{"compound": "NiIrMo₂Si₂", "space_group": "F4̄3m, #216", "method": "AM05", "density of states within about 0.4 eV of the Fermi level [states/eV per atom]": 0.959}
{"compound": "SnC2O4", "space_group": "C2/c", "system": "-1.5% biaxial strain in the (001) plane", "method": "r2SCAN+rVV10", "energy relative to the unstrained cell [meV/atom]": 1.410, "mean in-plane stress, positive in tension [GPa]": -0.813}
{"compound": "ZrCoNi", "space_group": "Cmcm", "method": "HSE06", "remark": "without LO-TO splitting", "top optical phonon [cm⁻¹]": 288}
{"compound": "alpha-Ti₃C₂Si", "system": "at 1.5 GPa", "method": "r2SCAN", "volume [Å³ per atom]": 11.9, "observed": "Ti3C2Si (P63/mmc) at ambient pressure: volume = 11.96 Å³/atom (diffraction)"}
{"compound": "GaB₂N₂As", "space_group": "Fmm2, #42", "system": "on the lattice of AlB2N2As", "method": "rev-vdW-DF2", "mean electron mass [electron masses]": 0.33}
{"compound": "NiIrFeNb", "space_group": "Pmmm, #47", "system": "-1.5% biaxial strain in the (001) plane", "method": "PBEsol", "volume [Å³ per atom]": 12.8}
{"compound": "Cd₆Si₂NF", "space_group": "Fm3̄m, #225", "system": "on the lattice of Ca6Si2NF", "method": "LAK", "density of states within about 0.2 eV of the Fermi level [states/eV per atom]": 0.353}
{"compound": "BiIn₃Cu₄", "space_group": "C2/c, #15", "method": "r2SCAN", "density of states within about 0.4 eV of the Fermi level [states/eV per atom]": 0.340}